Computed values

compound	symmetry	system	theory	remark	result	experiment
ordered Mg0.5Zn0.5O	P3m1, trigonal	-	DFT (LDA)	-	calculated E_gap 1.66 eV	Mg0.5Zn0.5O (alloy, P63mc): band gap = 4.5 eV (film)
GaSc3O6	R-3, rhombohedral	P = 6 GPa	DFT-PBE	-	ΔV/V0 -4.016 %	-
CuAlTe2	P3m1, trigonal	-3% biaxial strain parallel to (0001)	DFT-PBE	-	ΔE vs. the undeformed cell 16.21 meV atom⁻¹; ⟨σ∥⟩ (tension positive) -3.252 GPa	-
ordered Sn0.2Si0.8C	R3m, rhombohedral	-	PET-MAD-S 1.6 (machine-learned potential)	-	ΔHf -0.01 eV per atom	-
ε-FeSi	-	-	GW (G0W0@PBE)	doubtful: the step to a band edge, which was taken from another method's bands, may not hold here	calculated E_gap 0.20 eV	band gap = 0.04 eV (approximate, correlated semiconductor, low-temperature gap)
TaO2F	P4/mmm	-1.5% uniaxial strain along [110]	DFT-PBEsol	-	calculated E_gap 1.47 eV	unstrained TaO2F (perovskite-type with empty A site, Pm-3m): band gap = 4.1 eV (powder, diffuse reflectance)
PtMn	R-3m, rhombohedral	-	DFT-PBEsol	not the ground state	average volume per atom 14.4 A^3/atom	PtMn (P4/mmm): volume = 14.66 Å³/atom (diffraction)
Sn3SSe5	-	sheet	DFT-r2SCAN	-	lattice parameter along the a axis 3.810 Å; unit-cell edge length b 19.77 Å; avg. NN distance rNN 2.670 Å; out-of-plane distance between the outermost atoms 3.192 Å; smallest first-neighbour distance of tin 2.589 Å; d_max from Sn to its first coordination shell 2.729 Å	-
HfMoP2	Imm2, orthorhombic	uniaxial strain ∥ [001]: -2.4%	SevenNet-0 (machine-learned potential)	doubtful: it relaxed to a cell whose proportions differ from the given one's by over 8%	average volume per atom 16.0 A^3/atom	-
B12PbSn	P4/mmm, tetragonal	P = 6 GPa	DFT-PBEsol	-	calculated E_gap 0.81 eV	-
Nb4AlC3 MAX phase	-	uniaxial strain ∥ [1-100]: +0.75%	PET-OMat-S (machine-learned potential)	-	average volume per atom 13.2 A^3/atom	-
TaVN2	Pmm2, orthorhombic	-	LDA (VWN)	-	density of states within about 0.2 eV of the Fermi energy 0.107 states/eV per atom	-
MgCo3O4	P2/m, monoclinic	uniaxially strained by -3.6% along [010], zero transverse strain	DFT-PBEsol	-	total magnetic moment per atom 0.00 Bohr magnetons per atom	-
SnS	-	sheet, on the lattice of PbS	DFT-PBEsol	-	calculated E_gap 1.26 eV	-
Nb3Ta3PtAl	R3, rhombohedral	-	DFT-PBE	-	calculated E_gap 0.00 eV	-
Ni3GaBi	P-6m2	-	r2SCAN+rVV10	-	density of states within about 0.2 eV of the Fermi energy 0.587 states/eV per atom	-
YAuS3	C2/c, monoclinic	-	DFT-PBE	-	average volume per atom 23.6 A^3/atom	-
AlSi3	P-6m2, hexagonal	-	DFT-PBE	-	ρ 3.095 g/cm3; avg. NN distance rNN 2.726 Å; lattice parameter along the a axis 2.776 Å; lattice parameter c 8.943 Å; average distance from the Al site to its 12 nearest neighbors 2.784 Å	-
Ga2AlN3	P3m1, trigonal	-	PET-MAD-S 1.6 (machine-learned potential)	-	second-order elastic constant C44 100.7 GPa	-
Ag2CuSn	Pm, monoclinic	-	DFT-PBE	-	lattice parameter along the a axis 5.164 Å; unit-cell edge length b 4.670 Å; lattice parameter c 5.942 Å; ρ 9.225 g/cm3; avg. NN distance rNN 2.850 Å; angle β between the conventional lattice vectors a and c 90.26 °	-
HfGe2SiO8	Cmmm, orthorhombic	uniaxial strain ∥ [010]: +2.4%	MACE-MPA-0+D3(BJ) (machine-learned potential)	-	ΔE vs. the undeformed cell 7.819 meV atom⁻¹; axial stress under uniaxial loading (tensile positive) 10.23 GPa	-
La2CuTiO6	Fm-3m, cubic	-	DFT-PBEsol	-	average volume per atom 11.8 A^3/atom	-
GeHfO4	P21, monoclinic	-	SevenNet-0 (machine-learned potential)	-	bulk modulus 101 GPa	GeHfO4 (I41/a): bulk modulus = 242 GPa
InGa2AlO6	Cm, monoclinic	sheared by +0.75% between the [001] and [010] axes	DFT-PBE	-	orientationally averaged effective hole mass (harmonic average) 3.464 m_0; ΔE vs. the undeformed cell 0.080 meV atom⁻¹; shear stress 0.266 GPa	-